With LDA, we obtain for a sheet of ScTeCl (+1% uniaxial strain along a shortest lattice vector) a direction-averaged hole mass m_h (harmonic mean) of 1.482 m₀.
When unstrained GeO2 (rutile, P42/mnm) is measured, the band gap is 4.68 eV. With HSE06@PBE, we obtain for rutile GeO2 (P42/mnm) (-3% uniaxial strain along [001]) a calculated E_g (direct) of 3.545 eV.
With PBE, we obtain for TaVO5 (I4mm) an enthalpy of formation of -2.4 eV/atom.
With PBE, we obtain for YH2Cl (P6/mmm) a K_0 of 56 GPa.
Calculations on NaAlH4 (I41/a) (-1.5% biaxial strain in the (001) plane) with PBE yield a static dielectric constant κ of 9.
Calculations on CrMn3O8 (C2/m) (-0.8% uniaxial strain along [001]) with optB88-vdW yield a magnetic moment per atom of 0.1 μB/atom.
Calculations on cubic SnZrO3 (Pm-3m) (at p = 5 GPa) with PET-MAD-S 1.6 (machine-learned potential) yield a K_0 of 186 GPa.
With SevenNet-0 (machine-learned potential), we obtain for trigonal Cu5HgSbO6 (P-31c) an average volume per atom of 13 Å3/atom.
With PBE+D3(BJ), we obtain for monoclinic Mo4S3Te5 (Pm) (+1.5% biaxial strain parallel to (001)) a lattice constant a of 5.856 angstrom, a lattice parameter b of 3.404 angstrom, a c lattice constant of 13.43 angstrom, a crystallographic density D_x of 6.941 g/cm^3, a nearest-neighbor distance averaged over all atoms of 2.537 angstrom and a shortest Mo–neighbor distance in the first coordination shell of 2.394 angstrom.
With MACE-MPA-0 (machine-learned potential), we obtain for trigonal Zn6Te5O (P31m) a lowest optical-branch frequency at the BZ center (negative for an imaginary mode) of 49.00 1/cm.
With PET-MAD-S 1.6+D3(BJ) (machine-learned potential), we obtain for trigonal InGaNAs (P3m1) an elastic modulus C44 of 35.64 GPa, an isotropic Poisson ratio (VRH) of 0.312, a longitudinal wave velocity of the polycrystalline aggregate of 4.915 km/s, a polycrystalline shear wave velocity of 2.569 km/s and a Debye temperature derived from elastic moduli of 322.6 K.
As measured, unstrained Ni (Fm-3m) has an ordered moment of 0.6 μB (for Ni, reduced to saturation at 0 K). With PBE, we obtain for Ni (Fm-3m) (+2.25% shear strain between [110] and [001]) an electronic DOS in a window of about ±0.2 eV centered on the Fermi energy of 1.692 states/eV per atom, an avg. Fermi velocity v_F of 2.748 10⁵ m/s, a spin polarization near the Fermi level of -79.58 %, a largest single-site spin moment (m_max) of 0.627 μ_B, an elastic strain energy of 2.275 meV/atom and a shear stress σ_s of 2.966 GPa.
Experimentally, ZrO2 (Fm-3m) has a Young's modulus of 200 GPa (cubic, ceramic, 293 K), a C11 of 410 GPa (cubic, single crystal), a C12 of 110 GPa (cubic, single crystal) and a C44 of 60 GPa (cubic, single crystal, Y2O3-stabilised, 4-20 wt% Y2O3). Experimentally, ZrO2 (phase not stated) has a shear modulus of 95 GPa (ceramic, 298 K, dense, CaO-stabilised). With vdW-DF-cx+U, we obtain for cubic ZrO2 (Fm-3m) a G_H of 108.8 GPa, a polycrystalline Young's modulus (Hill) of 285.3 GPa, an elastic modulus C11 of 543.9 GPa, an elastic modulus C12 of 105.3 GPa and an elastic modulus C44 of 65.27 GPa.
Calculations on AlNbO4 (Imm2) (+1% biaxial strain in the (001) plane) with HSE06@PBE yield a calculated electronic band gap of 5.7 eV.
With TPSS, we obtain for trigonal VSeTe (P-3m1) a magnetic moment per atom of 0.3 μB/atom.
Calculations on monoclinic FeNiB2 (P21/m) (uniaxial strain ∥ [100]: +0.75%) with r2SCAN yield an electronic DOS in a window of about ±0.2 eV centered on the Fermi energy of 0.315 states/eV per atom.